Simulation summary

Compound & Symmetry & System & Functional & Remark & Result & expt. \\
\hline
ordered Cd$_{0.4}$Zn$_{0.6}$Se$_{0.2}$Te$_{0.8}$ & No. 160 & under an applied pressure of 1 GPa & PBEsol & - & computed bandgap energy 0.5 eV & - \\
Al2PAs & F-43m & - & PBEsol & - & hole conductivity effective mass (directional harmonic mean) 0.280 mₑ; energy per atom referenced to the R3m atomic arrangement -0.001 meV/atom & - \\
Nb2CN & P4/mmm & +2.25% shear strain between [110] and [001] & PBEsol & - & computed bandgap energy 0.0 eV & - \\
SnC & I-4m2 & - & PBE & doubtful: it includes the strain energy of another functional's geometry & formation energy per atom 1.4 eV/atom & - \\
AlBNAs & No. 156 & using the AlBNP cell parameters & rev-vdW-DF2 & - & ⟨d$_{NN}$⟩ 1.964 angstrom; average nearest-neighbor distance at the 3-coordinate As site 2.307 angstrom & - \\
ZrPtNi2Si4 & Pm & - & PBE & doubtful: it includes the strain energy of another functional's geometry & formation energy per atom -0.5 eV/atom & - \\
AuBe5-type LuCu$_5$ & - & (001) in-plane biaxial strain of +2% & PBEsol & - & computed bandgap energy 0.0 eV & - \\
V2WMoS8 & P-6m2 & - & PBE+D3(BJ) & - & formation energy per atom -1.0 eV/atom & - \\
In4Se3S & Cm & -3% biaxial strain in the (100) plane & PET-MAD-S 1.6+D3(BJ) (machine-learned potential) & - & volume 27 Å³/atom & - \\
YbZn$_2$Sb$_2$ & No. 164 & using the YbMg$_2$Sb$_2$ cell parameters & PBEsol & - & bulk modulus B$_0$ 29 GPa & - \\
HfTeF$_2$ & No. 123 & (001) in-plane biaxial strain of -2% & PBEsol & - & strain along the (001) plane normal 0.237 % & - \\
CsCl-type IrGa & - & - & PBE & - & volume 14 Å³/atom & volume 13.55 Å³/atom (diffraction) \\